HSE06@PBE run on wurtzite silicon carbide, -0.75% [11-20] uniaxial strain finished: calculated smallest direct gap = 5.095 eV [experiment: unstrained SiC (3C, F-43m): smallest direct gap = 5.8 eV (X5v-X1c critical point transition, assigned with band calculation, reflectivity)]
HSE06@PBE run on ordered Zr0.75Hf0.25O2 (P4/mmm), P = 4.5 GPa finished: calculated smallest direct gap = 5.462 eV
B3LYP run on CsSnIBr2 perovskite (P4/mmm), +1% [110] uniaxial strain finished: calculated smallest direct gap = 1.534 eV [experiment: unstrained CsSnIBr2 (alloy, Pm-3m): band gap = 1.65 eV (optical absorption onset)]
GW (G₀W₀@PBEsol) run on Ga2AlP3 (I-4m2) finished: calculated smallest direct gap = 2.424 eV
HSE06@PBE run on ordered Mg0.5Zn0.5GeO3 (R3) finished: calculated smallest direct gap = 4.941 eV
PBE run on tetragonal PbTiO3 (P4mm), +1.6% biaxial strain in the (110) plane finished: calculated smallest direct gap = 2.459 eV
PBE0@PBE run on NaLiTaNbO6 (R3) finished: calculated smallest direct gap = 5.858 eV
HSE06 run on Sn2CO6 (C222) finished: calculated smallest direct gap = 3.328 eV
vdW-DF2 run on TiSi2O6 (C222) finished: calculated smallest direct gap = 4.235 eV
HSE06@PBE run on InGaTe3 (Cm) finished: calculated smallest direct gap = 0.827 eV
GFN1-xTB (tight binding) run on ordered Si0.5Ge0.5 (Ama2), +3% [001]/[010] shear strain (remark: doubtful: the gap is so narrow that the bands may be crossed or inverted) finished: calculated smallest direct gap = 0.276 eV
HSE06@PBE run on SnGeHfZrO6 (R3m) finished: calculated smallest direct gap = 4.387 eV
GW (G₀W₀@PBE) run on wurtzite AlN (P63mc), +3.6% uniaxial strain along [11-20], other dimensions held finished: calculated smallest direct gap = 5.034 eV [experiment: unstrained AlN (2H, P63mc): band gap = 6.2 eV (direct)]
GW (G₀W₀@PBEsol) run on ScGa2AlO6 (Cm) finished: calculated smallest direct gap = 5.266 eV
HSE06@PBE run on cubic lanthanum aluminate, uniaxially strained by +1.6% along [111], zero transverse strain finished: calculated smallest direct gap = 5.274 eV [experiment: unstrained LaAlO3 (R-3c): band gap = 5.6 eV (single crystal, optical measurement)]
HSE06 run on SnPtS3Se (P3m1), -2.4% biaxial strain in the (0001) plane, other dimensions held finished: calculated smallest direct gap = 2.124 eV